Computed values

Calculations on Sc2O3 (No. 33) with DFT-r2SCAN yield an electron effective mass m* of 7.10 m0.
With r²SCAN+rVV10, we obtain for Bi2YK3Se6 (No. 12) an electron effective mass m* of 0.51 m0.
With DFT-r2SCAN, we obtain for AgIrF6 (I-4m2) an electron effective mass m* of 17.00 m0.
With r²SCAN+rVV10, we obtain for RbCa2Cl5 (Immm) an electron effective mass m* of 0.96 m0.
With DFT-r2SCAN, we obtain for Si2CN4 (No. 41) an electron effective mass m* of 1.10 m0.
Calculations on TiSrTlCl6 (No. 9) with r²SCAN+U+rVV10 yield an electron effective mass m* of 12.00 m0.
With r²SCAN+U, we obtain for CrF4 (I41md) an electron effective mass m* of 10.00 m0.
Calculations on C8H8CuF6N4Sb (No. 2) with r²SCAN+rVV10 yield an electron effective mass m* of 34.00 m0.
With DFT-r2SCAN, we obtain for ScAgP2O7 (No. 5) an electron effective mass m* of 1.30 m0.
Calculations on GaInZn2O5 (No. 8) with DFT-r2SCAN yield an electron effective mass m* of 0.24 m0. Experiment gives GaInZn2O5 (P63/mmc) an electron mass of 0.2 m_e (Seebeck coefficient against carrier density).
With DFT-r2SCAN, we obtain for beta-GaNaO2 an electron effective mass m* of 0.38 m0.
With r²SCAN+rVV10, we obtain for Fr2AcAgCl6 (Fm-3m) an electron effective mass m* of 0.36 m0.
With r²SCAN+rVV10, we obtain for C19H14F2O5 (No. 2) an electron effective mass m* of 10.00 m0.
Calculations on BiDy3Tl4S8 (No. 166) with r²SCAN+rVV10 yield an electron effective mass m* of 0.40 m0.
With DFT-r2SCAN, we obtain for RhMgAgF6 (No. 163) an electron effective mass m* of 7.00 m0.
Calculations on ZnAsF7 (No. 74) with DFT-r2SCAN yield an electron effective mass m* of 0.72 m0.